- Mn6NiAlC2 in P4/mmm, No. 123: GGA-PBEsol bulk modulus B0 199 GPa
- TaNbC2 in C2/m, No. 12, +0.8% uniaxial deformation along [001]: GGA-PBEsol average volume per atom 11.0 Å3/atom
- SrSc2HfO6 in P4/mmm, No. 123: HSEsol calculated minimum direct band gap 2.950 eV
- PbTiS3 in Pm-3m, No. 221, at a pressure of 1.5 GPa: PET-OMat-S (machine-learned potential) average volume per atom 21.4 Å3/atom
- BaPbPBr in Pmm2, No. 25: GGA-PBEsol average volume per atom 42.6 Å3/atom
- BaCaTi2O6 in P4/mmm, No. 123: r2SCAN+D3(BJ)-ATM calculated bandgap energy 2.26 eV
- GeBi2STe3, freestanding sheet: HSE calculated minimum direct band gap 0.749 eV
- MnPt in P4/mmm, +1% biaxial strain in the (001) plane: PET-OMat-S (machine-learned potential) (remark: doubtful: it relaxed to a cell whose proportions differ from the given one's by over 8%) maximum phonon frequency at Γ (simulation cell) 223.4 1/cm, energy difference ΔE with respect to the unstrained lattice 1.135 meV per atom, average in-plane normal stress (+ tensile, − compressive) 1.175 GPa
- HfZrTiSe6 in P3m1, No. 156: r²SCAN average volume per atom 21.5 Å3/atom
- HfTi3N4 in C2/m, No. 12, -2% (100) biaxial strain: r²SCAN d_max from N to its first coordination shell 2.188 Å, out-of-plane strain ε⊥ for the (100) orientation 1.452 %
- CoPtCu in P3m1, No. 156: GGA-PBEsol mass density 13.96 g cm⁻³, mean distance to the closest neighbouring atom 2.525 Å, lattice parameter a 2.636 Å, cell parameter along the c axis 6.276 Å, average nearest-neighbor distance at the 12-coordinate Cu site 2.608 Å
- HfSi5N8 in Pm, No. 6: AM05 (remark: doubtful: it includes the strain energy of another functional's geometry) E_f -1.22 eV atom⁻¹
- TaMo3Se8 in P-6m2, +1.6% biaxial strain in the (0001) plane: DFT-LDA (remark: doubtful) D(E) averaged from about 0.4 eV below to about 0.4 eV above EF 0.199 states/eV per atom
- Y2Ti2O5S2 in I4/mmm, No. 139: HSEsol calculated minimum direct band gap 1.746 eV; vs lab value: band gap 1.9 eV (Ruddlesden-Popper type layered perovskite, tetragonal, powder, UV-vis diffuse reflectance spectroscopy)
- Ru4GeSi in P-6m2, No. 187, at a pressure of 6 GPa: GGA-PBEsol (remark: doubtful) net magnetization 0.00 μB per atom
- Fe3Sn in Fm-3m, no spin: r²SCAN average volume per atom 12.4 Å3/atom; vs lab value: Fe3Sn (P63/mmc): volume 13.98 Å³/atom (diffraction)